CuLi2 (space group I4/mmm)
functional: SevenNet-l3i5 (machine-learned potential)
volume: 16.0 Å³ per atom

tetragonal NbO4Y (space group I41/a)
functional: HSE06 hybrid DFT
calculated smallest direct gap: 5.639 eV
lab value: NbO4Y (C2/c): optical gap = 4.4 eV (at an unstated temperature, from Tauc plots of transmittance, on a single crystal)